- Co3PbSn5 (C2/m): DFT (r2SCAN) magnetic moment 0.22 μB per atom
- BaPdS2 (Cmcm): hybrid DFT (HSE06) calculated band gap 1.32 eV
- Si2(CN2)N2 (Aea2): DFT (r2SCAN) formation energy -0.77 eV per atom
- SrNb2O4 (Pbcm): DFT (r2SCAN) (remark: no self-trapped carrier was found) hole self-trapping energy 0.00 eV
- Pd4Ag (R-3m), (01-15) surface: DFT (r2SCAN) work function 5.03 eV
- scheelite-type HfGeO4, In_Ge: the study of a defect (r2SCAN, against HSE06's band edges, with one trapped carrier's self-interaction removed) defect's formation energy in mid-gap, under the growth that favours it 0.58 eV
- NaBaSn (Pnma): r2SCAN+rVV10 formation energy -0.49 eV per atom
- Pb3TeO6 (C2/m): DFT (r2SCAN) distance from the electrons' edge to the other spin's 0.00 eV, electrons' distance to the next band at their edge 1.53 eV, holes' least distance to the next band, among the states near their edge 0.70 eV, hole mass in the lightest direction 0.72 mₑ, hole mass in the heaviest direction 4.47 mₑ, distance from the holes' edge to the other spin's 0.00 eV
- matlockite-type BiOCl: HSE06 with spin-orbit coupling share of Rashba's pattern in the conduction edge's spins in HSE06 0.00 %, valley splitting of the valence edge in HSE06 0.000 meV, excess of the least direct gap over the band gap with spin-orbit coupling in HSE06 0.50 eV
- CrB-type NiB, (010) surface: DFT (r2SCAN) adsorption energy of whole H2S in r2SCAN -0.45 eV
- Ba17HgCr12S36 (P1), (10-1) surface: DFT (r2SCAN) surface energy 0.63 J/m²
- Bi7Ta3O18 (C2/m), Ru_Bi: the study of a defect in HSE06 (with r2SCAN's lattice and size correction) defect's donor level by HSE06, below the conduction-band bottom 1.95 eV, defect's acceptor level by HSE06, above the valence-band top 2.55 eV, defect's deepest level by HSE06, from the nearer band edge 1.64 eV
- M-fergusonite LuNbO4, F_i: r2SCAN, against HSE06's band edges defect's donor level, below the conduction-band bottom 3.31 eV, defect's deepest level, from the nearer band edge 1.92 eV, defect's acceptor level, above the valence-band top 1.92 eV
- CsSmO2 (P63/mmc): DFT (r2SCAN) electrons' distance to the next band at their edge 0.78 eV, holes' least distance to the next band, among the states near their edge 0.01 eV, hole mass in the lightest direction 1.72 mₑ, hole mass in the heaviest direction 3.49 mₑ, distance from the holes' edge to the other spin's 0.00 eV, holes' distance to the next band at their edge 0.11 eV
- CaY2Ga6 (P6/mmm): DFT (r2SCAN) mean energy of a set of vacancies 1.86 eV
- La3Au7Ge4 (C2/m), (20-1) surface: DFT (r2SCAN) surface energy 0.84 J/m²
- HfSe3 (P2_1/m), scheme: MBD-FI, parts: layers: HSE06+MBD-FI (on r2SCAN+rVV10's structures) exfoliation energy in HSE06+MBD-FI 17.1 meV/Å²
- InGa3O6 (Cm): HSE06 with spin-orbit coupling where it matters, at 300 K density-of-states mass of the electrons in HSE06 0.27 mₑ
- BiTeS (P21/c): r2SCAN+rVV10 density 6.81 g/cm³, energy above competing phases 129 meV/atom, cohesive energy 2.91 eV/atom
- Bi4V2O11 (P2_1/c), Ti_V: the study of a defect (r2SCAN, against HSE06's band edges) defect's formation energy in mid-gap, under the growth that favours it 0.86 eV
- Co3Al2Si (P4/mmm), (103) surface: DFT (r2SCAN) (remark: on (103), O next to Al and Co, H to Co) energy of H2O's fragments side by side in r2SCAN -1.53 eV
- Pt3Ge2 (Cmcm), (110) surface: the study of adsorption in BEEF-vdW (on RPBE's structures) spread of the adsorption energy of CO over BEEF-vdW's ensemble 0.11 eV
- α-Ta, treated as non-magnetic: DFT (r2SCAN) density 16.65 g/cm³, cohesive energy 7.95 eV/atom, states at Fermi level 1.225 per eV per atom; vs experiment: Ta (Im-3m): cohesive energy 8.1 eV per atom (0 K); Ta (bcc, Im-3m): density 16.67 g/cm³ (298 K)
- La2Sn2O7 (Fd-3m): r2SCAN+rVV10 bulk modulus 177 GPa; vs experiment: bulk modulus 190 GPa (polycrystal, ultrasonic resonance)